Computed values

orthorhombic tin zinc oxide Sn2ZnO3 in Cmm2, orthorhombic by PBE0@PBE => computed direct band gap 2.527 eV
monoclinic SiBr4 in P2_1/c, monoclinic, +0.75% uniaxial strain along [001] by PET-MAD-S 1.6+D3(BJ) (machine-learned potential) => cell volume per atom 33 Å^3/atom [lab value: unstrained SiBr4 (P21/c): volume = 33.91 Å³/atom (147 K, diffraction)]
SrSnTi2O6 in P4mm by MACE-MPA-0 (machine-learned potential) (remark: doubtful: it relaxed to a cell whose proportions differ from the given one's by over 8%) => lowest ω_opt(Γ) (< 0 if imaginary) -56.63 1/cm
CuCrO2 in C2/m by mBJ (remark: doubtful: the k-points may have missed a band edge, or a crossing of bands) => conduction-band effective mass 1.82 mₑ
rock-salt HfN in Fm-3m, cubic by PBEsol => cell volume per atom 11 Å^3/atom [lab value: volume = 11.53 Å³/atom (diffraction)]
orthorhombic InB7P8 in Pmm2, orthorhombic, at 3 GPa by GFN1-xTB (tight binding) (remark: doubtful: it relaxed to a cell whose proportions differ from the given one's by over 8%) => cell volume per atom 15 Å^3/atom
monoclinic In4NPAs2 in Cm, monoclinic, +1.6% biaxial strain in the (001) plane by PBEsol => elastic strain energy 3.345 meV/atom, average of the two in-plane principal stresses (tension taken as positive) 1.434 GPa
PbSiAs2, 2D sheet by PBE (remark: doubtful) => electron affinity (EA) 3.6 eV